Calculations on ordered InAs₀.₈Sb₀.₂(100) surface [No. 119] (d_slab = 6.6 Å) with PBE+D3 yield an ionization potential of 4.6 eV.
Experiment gives Na3Sb (P63/mmc) an ionisation energy of 3.1 eV (film, photoelectric threshold energy, photoemission threshold). Calculations on hexagonal Na₃Sb(101̄0) surface [No. 194] (d_slab = 4.6 Å) with r2SCAN yield an ionization potential of 2.8 eV.
Calculations on In₃P₂As(100) surface [No. 44] (d_slab = 6.3 Å) with PBE0 yield an ionization potential of 5.9 eV.
Calculations on a (010) slab of Ba₂LaNbO₆ (barium lanthanum niobium oxide) [No. 12] (d_slab = 6.1 Å) with PBEsol yield an ionization potential of 4.7 eV.
Calculations on the (11-20) surface of MgCd2SeTe2 [P3m1] (4.5 Å film) with HSE06@PBE yield an ionization potential of 6.2 eV.
In the lab, GaSe (P-6m2) shows an ionisation energy of 5.4 eV (ultraviolet photoemission in ultrahigh vacuum). With HSE06+D3(BJ), we obtain for a sheet of δ-GaSe [P63mc] (1 layer) an ionization potential of 6.4 eV.
With r²SCAN+rVV10, we obtain for a sheet of HfZr2Se6 [P-31m] (2 layers) an ionization potential of 5.8 eV.
Calculations on Mg₂SO(110) surface [No. 123] (d_slab = 14.6 Å) with PBE yield an ionization potential of 5.8 eV.
With rev-vdW-DF2, we obtain for a sheet of CdSnI3Br [Cm] (2 layers) (remark: doubtful) an ionization potential of 6.0 eV.
Measurements on WS2 (R3m) find an ionisation energy of 5.74 eV (film, 1 layer). Calculations on a sheet of WS2 [P63/mmc] (2 layers) with HSE06@PBE yield an ionization potential of 5.5 eV.
Experiment gives the (110) surface of GaSb (F-43m) an ionisation energy of 4.91 eV ((110) face). Calculations on the (110) surface of zinc-blende GaSb [F-43m] (17.3 Å film) with PBEsol yield an ionization potential of 4.5 eV.
With LDA, we obtain for an atomically thin sheet of ordered InTe₀.₂₅S₀.₇₅ (remark: doubtful) an ionization potential of 5.7 eV.
With HSE06@PBE, we obtain for LiSbSe₂(010) surface [No. 8] (d_slab = 5.6 Å) an ionization potential of 4.8 eV.
With HSE06@PBE, we obtain for CdCs₄AsP(112̄0) surface [No. 160] (d_slab = 12.4 Å) an ionization potential of 2.6 eV.
Calculations on γ-CuBr(110) surface (d_slab = 10.1 Å) with r2SCAN yield an ionization potential of 5.2 eV.
With PBE, we obtain for ordered PbS₀.₅Te₀.₅(112̄0) surface [No. 156] (d_slab = 4.3 Å) an ionization potential of 4.8 eV.
With PBEsol, we obtain for a (100) slab of SrZrO₃ (strontium zirconium oxide) [No. 62] (d_slab = 8.7 Å) an ionization potential of 5.9 eV.
With PBEsol, we obtain for the (100) surface of GaAl3N4 [Pmn21] (6.3 Å film) an ionization potential of 5.9 eV.
Experimentally, SnO2 (rutile, P42/mnm) has an ionisation energy of 8.5 eV. With PBE, we obtain for a (0001) slab of SnO₂ (tin oxide) [No. 154] (d_slab = 10.4 Å) an ionization potential of 7.3 eV.
With PBEsol+D3(BJ), we obtain for a (112̄0) slab of KBiS₂ (potassium bismuth sulfide) [No. 166] (d_slab = 4.2 Å) an ionization potential of 4.3 eV.
Calculations on LaSO(110) surface [No. 64] (d_slab = 8.0 Å) with PBEsol yield an ionization potential of 3.6 eV.
When SnS2 (P-3m1) is measured, the ionisation energy is 6.44 eV (single crystal, 300 K, slight surface contamination, possible band bending, XPS). With HSEsol, we obtain for an atomically thin sheet of 4H-SnS₂ (2 monolayers) an ionization potential of 7.3 eV.
Calculations on rutile GeO₂(001) surface (d_slab = 7.2 Å) with PBEsol yield an ionization potential of 7.0 eV.
With r²SCAN+D4, we obtain for a sheet of Sb3GaSeS3Te2 [Cm] (1 layer) (remark: doubtful) an ionization potential of 5.8 eV.